Computed values

YCrGe₃ [P6₃/mmc] (without spin polarization) was studied in optB88-vdW (remark: doubtful: it includes the strain energy of another functional's geometry), where its energy relative to the FM-initialized state equals 174.3 meV per Cr atom.

Within GFN1-xTB (tight binding), Bi₆Te₅Se [P3m1] (uniaxially strained by +2% along [11̄00], zero transverse strain) is found to have a strain energy of 2.937 meV atom⁻¹ and a σ (uniaxial, tension positive) of 1.423 GPa.

Within MS2, YSnPI₂ [P6̄m2] (P = 6 GPa) (remark: doubtful) is found to have a density of electronic states g(E) within roughly 0.2 eV on either side of the Fermi level of 0.133 states/eV per atom.

Within PBE+D3(BJ), GeC [R-3m] (at 3 GPa) is found to have a calculated minimum direct band gap of 0.634 eV.

Experiment gives Ba2ZrTiO6 (alloy, Pm-3m) a band gap of 3.3 eV (diffuse reflectance). Ba2ZrTiO6 [Fm-3m] was studied in LDA, where its calculated electronic band gap equals 2.3 eV.

Within MACE-MPA-0 (machine-learned potential), WMoN₂ [Pmm2] (uniaxially strained by -1.5% along [001], zero transverse strain) is found to have a strain energy of 4.896 meV atom⁻¹ and a σ (uniaxial, tension positive) of -10.92 GPa.

Within GW (G0W0@PBE), InScO₃ [P6₃/mmc] is found to have a calculated electronic band gap of 3.6 eV.

Within CHGNet 0.3.0+D3(BJ) (machine-learned potential), Y₂O₂Te (yttrium oxytelluride) [I4/mmm] is found to have a cell volume per atom of 19 Å3/atom.

Within PBEsol, Ga₈P₇As [R3] is found to have an a-axis lattice constant of 9.452 Å, a lattice parameter c of 11.56 Å, a crystal density of 4.730 g/cm^3, a mean NN distance of 2.337 Å, a shortest bond length from P to its first coordination sphere of 2.326 Å and a d_max from P to its first coordination shell of 2.412 Å.

Experiment gives unstrained Ni3B (Pnma) a band gap of 0 eV (a metal, no gap). Within LDA, Ni3B [Pnma] (+2.4% uniaxial strain along [010], other dimensions held) is found to have a calculated electronic band gap of 0.0 eV.

Li₂TaNbO₆ [P4/m] was studied in GW (G0W0@PBEsol), where its calculated minimum direct band gap equals 3.548 eV.

BC₂N [Pmm2] was studied in SevenNet-0+D3(BJ) (machine-learned potential), where its lowest Γ-point phonon frequency excluding acoustic modes (imaginary reported as negative) equals 613.7 cm^-1.